Calculated properties

| Formula | Space group | Method | Remark | top zone-centre optical mode [cm-1] | measured |
|---|---|---|---|---|---|
| Nb2VO6 | P42/mnm | r2SCAN+U | has imaginary modes; without LO-TO splitting | 793 | - |
| B2 Ge1 O8 Sm2 | #60 | r2SCAN meta-GGA | without LO-TO splitting | 1153 | - |
| Bi1 Cu1 O6 Te1 | #13 | r2SCAN meta-GGA | has imaginary modes; without LO-TO splitting | 704 | - |
| B1 Be2 F2 K1 O3 | #155 | r2SCAN meta-GGA | without LO-TO splitting | 1312 | - |
| Ga2 Mg1 O6 Te1 | #15 | r2SCAN meta-GGA | without LO-TO splitting | 778 | - |
| δ′-NbN | - | r2SCAN meta-GGA | without LO-TO splitting | 664 | - |
| Cu1 Sc1 Si1 | #189 | r2SCAN meta-GGA | without LO-TO splitting | 383 | - |
| Ge2 La1 Pd1 | #63 | r2SCAN meta-GGA | without LO-TO splitting | 232 | - |
| Cd1 O6 Sr2 U1 | #14 | r2SCAN meta-GGA | without LO-TO splitting | 718 | - |
| Ag1 Fe1 O2 | #15 | r2SCAN+U | without LO-TO splitting | 595 | Ag1 Fe1 O2 (3R delafossite, R-3m): highest zone-centre phonon = 645 cm⁻¹ (single crystal, 300 K, Raman spectroscopy) |
| F8 Rb1 Tc1 | #129 | r2SCAN meta-GGA | without LO-TO splitting | 646 | - |
| WO3 | P21/c | r2SCAN meta-GGA | without LO-TO splitting | 1072 | - |
| Ag1 Fe2 Ga1 Te4 | #121 | r2SCAN+rVV10 | without LO-TO splitting | 213 | - |
| As1 Li2 Na1 O4 | #31 | r2SCAN meta-GGA | without LO-TO splitting | 856 | - |
| Ca1 Co1 Ge2 O6 | #15 | r2SCAN+U | without LO-TO splitting | 835 | - |
| O3 Ru1 Sr1 | #186 | PBEsol+U | has imaginary modes; without LO-TO splitting | 684 | - |
| Ag1 Ir1 S2 | #11 | r2SCAN meta-GGA | without LO-TO splitting | 416 | - |
| Ba2 In1 Ir1 O6 | #12 | r2SCAN meta-GGA | has imaginary modes; without LO-TO splitting | 769 | - |
| Ag2 H12 N4 O4 S1 | #114 | r2SCAN+rVV10 | without LO-TO splitting | 3456 | - |
| Er4 Rh7 Sb6 | #229 | r2SCAN meta-GGA | without LO-TO splitting | 218 | - |
| K3NpO4(OH)2·2H2O | P21/c | r2SCAN meta-GGA | without LO-TO splitting | 3560 | - |
| stillwellite-type SrBAsO₅ | - | r2SCAN meta-GGA | has imaginary modes; without LO-TO splitting | 1158 | - |
| Cu1 O4 P1 Tl1 | #15 | r2SCAN meta-GGA | without LO-TO splitting | 1139 | - |
| Ga1 O2 P1 S2 | #5 | r2SCAN meta-GGA | without LO-TO splitting | 1033 | - |
| Rh1 Sb1 Se4 | #12 | r2SCAN+rVV10 | without LO-TO splitting | 261 | - |
| Cu1 Ge1 O6 Te1 | #15 | r2SCAN meta-GGA | without LO-TO splitting | 727 | - |
| Ag2 F7 Ge1 | #15 | r2SCAN meta-GGA | has imaginary modes; without LO-TO splitting | 613 | - |
| Bi1 Cr1 Mg2 O6 | #63 | r2SCAN+U | has imaginary modes; without LO-TO splitting | 942 | - |
| double perovskite Sr₂MnMoO₆ | #14 | r2SCAN+U | without LO-TO splitting | 764 | - |
| CsSn2(AsO4)3 | R-3c | r2SCAN meta-GGA | has imaginary modes; without LO-TO splitting | 1003 | - |
| Ba4 Nb3 O12 | #186 | r2SCAN meta-GGA | has imaginary modes; without LO-TO splitting | 821 | - |
| Li3 O6 Sb1 Zn2 | #12 | r2SCAN meta-GGA | without LO-TO splitting | 635 | - |